Calculations on tetragonal Ge3Si in P-4m2 (under uniaxial strain of -1.5% in the [100] direction) with Tersoff (force field) (remark: without LO-TO splitting) yield a top zone-centre optical mode of 436 cm-1.

Calculations on chalcopyrite CdGeAs2 with r2SCAN yield a melting point of 950.9 K. In experiments on it, the melting point is 938 K (chalcopyrite).

With PBE+D3(BJ), we obtain for PbSiAs2 in R3m a volume per atom of 28.2 Å3/atom.

Calculations on Rb4VS4 in P-43m (-2% biaxial strain in the (110) plane) with MACE-MPA-0 (machine-learned potential) yield a volume per atom of 31.9 Å3/atom.

Calculations on orthorhombic Al2TeS in Fmmm with r2SCAN yield a volume per atom of 25.7 Å3/atom.

With TASK, we obtain for hexagonal CaHgPbSe3 in P-6 a computed band gap of 0.81 eV.

With PBEsol, we obtain for monoclinic In5AlP2As4 in Pm (remark: doubtful: it includes the strain energy of another functional's geometry) a ΔE_f of -0.23 eV per atom.

Calculations on c-BN with LDA yield a compression modulus of 406 GPa. In the lab, BN (F-43m) shows a bulk modulus of 369 GPa (cubic).

Calculations on LuLaIr6B4 in P6/mmm (+3% uniaxial strain along [0001]) with PET-OMat-S (machine-learned potential) yield an elastic strain energy of 6.437 meV per atom and a longitudinal stress in uniaxial tension (+) or compression (−) of 5.454 GPa.

Calculations on monoclinic Zn2InAl3O8 in Cm (-3% biaxial strain parallel to (010)) with SevenNet-0 (machine-learned potential) yield an elastic strain energy of 16.09 meV per atom and a mean in-plane stress σ_∥ (positive = tensile) of -7.839 GPa.

With HSE03, we obtain for MnSO4 in Cmcm (+1.5% biaxial strain in the (100) plane) a largest local spin magnetic moment μ_spin of 4.628 μ_B. In the lab, unstrained MnSO4 (orthorhombic, Cmcm) shows an ordered moment of 4.8 μB (for Mn, 4.2 K).

With PBE, we obtain for orthorhombic HfPbO4 in Cmmm a volume per atom of 13.7 Å3/atom.

With PBEsol+D3(BJ), we obtain for zinc-blende AlN a VRH Poisson's ratio of 0.259, an empirical-model Hv of 18.05 GPa, a longitudinal sound velocity v_l (polycrystalline) of 10.56 km/s, a transverse sound velocity v_t of the polycrystalline aggregate of 6.021 km/s and a Debye temperature from elastic constants of 915.1 K. In the lab, AlN (P63mc) shows a Poisson's ratio of 0.25 (ceramic, 298 K), a longitudinal speed of sound of 10.72 km/s (ceramic, hot pressed, 1% porosity) and a transverse speed of sound of 6.27 km/s (ceramic, hot pressed, 1% porosity). In the lab, AlN (wurtzite, P63mc) shows a Knoop hardness of 1200 kgf/mm² (300 K) and a Debye temperature of 950 K (0 K, calorimetric).

With SevenNet-l3i5 (machine-learned potential), we obtain for orthorhombic CoNi3Si4 in Pmc21 (+2.4% biaxial strain parallel to (001)) a volume per atom of 12.4 Å3/atom.

Calculations on Ga3Al3N5As in Cm (+2% biaxial strain in the (010) plane) with PBE yield a first-shell Ga bond distance (max.) of 2.092 Å and a strain along the (010) plane normal of -1.625 %.

With PBEsol, we obtain for monoclinic Y2GeSiO7 in Cm (under uniaxial strain of +2% in the [001] direction) a m_e* of 0.47 m0.

Calculations on carobbiite (KF) with PBE yield a VRH shear modulus G of 16.75 GPa, a Young's modulus (Voigt–Reuss–Hill average) of 42.25 GPa, a C11 of 60.47 GPa, a C12 of 14.07 GPa and a C44 of 13.43 GPa. In the lab, KF (Fm-3m) shows a shear modulus of 16.4 GPa, a Young's modulus of 41 GPa, a C11 of 65.6 GPa (NaCl type, single crystal, 298 K), a C12 of 15.2 GPa (cubic, single crystal, 295 K) and a C44 of 12.32 GPa (single crystal, 300 K).

With vdW-DF-cx, we obtain for trigonal NbMoS2Se2 in P3m1 a computed band gap of 0.00 eV.

Calculations on B2 NiTi in Pm-3m with MEAM (force field) yield a longitudinal sound velocity v_l (polycrystalline) of 5.676 km/s, a transverse sound velocity v_t of the polycrystalline aggregate of 2.897 km/s and a Debye temperature from elastic constants of 410.3 K. As measured, NiTi (P21/m) has a Debye temperature of 356.5 K (polycrystal, calorimetric, relaxation calorimetry).

Calculations on CsRbGe2Br6 in Pm with LDA (remark: doubtful) yield a reciprocal of the direction-averaged inverse hole effective mass of 1.098 m0.

Calculations on monoclinic SrPdCoBi2 in P21/m with PBE yield a unit cell dimension a of 4.832 Å, a unit-cell parameter b of 4.474 Å, a length of lattice vector c of 11.54 Å and a β angle of the conventional unit cell of 93.80 degrees.

Calculations on AgAl in R-3m with WC yield a bulk resistivity × MFP, c direction of 11.89 10⁻¹⁶ Ω m².

Calculations on monoclinic B4AlSbAs4 in Cm (+1.5% shear deformation between [010] and [001]) with PBE (remark: doubtful) yield a m_e* of 0.45 m0.

With PW91, we obtain for rhombohedral Mo2N in R-3m ((0001) biaxial strain, ε_∥ = -2.25%, ε_⊥ = 0) a density of states within about 0.2 eV of the Fermi energy of 0.554 states/eV per atom and a mean Fermi speed of 4.146 10⁵ m/s.